{"formula": "chalcopyrite copper aluminium ditelluride", "case": "+1.6% axial strain in the [100] direction", "xc": "PET-OMat-S (machine-learned potential)", "cell volume per atom [Å³/atom]": 28.1}
{"formula": "carbon bisulfide", "sg": "Cmce, no. 64", "xc": "rev-vdW-DF2", "cell volume per atom [Å³/atom]": 25.1}
{"formula": "BaCu2SiSe4", "sg": "I222, no. 23", "case": "+0.8% axial strain in the [100] direction", "xc": "hybrid DFT (HSE06)", "cell volume per atom [Å³/atom]": 25.5}
{"formula": "tetragonal molybdenum monoboride", "case": "P = 2 GPa", "xc": "PET-MAD-S 1.6 (machine-learned potential)", "cell volume per atom [Å³/atom]": 10.2, "observed": "MoB (I41/amd) at ambient pressure: volume = 10.23 Å³/atom (diffraction)"}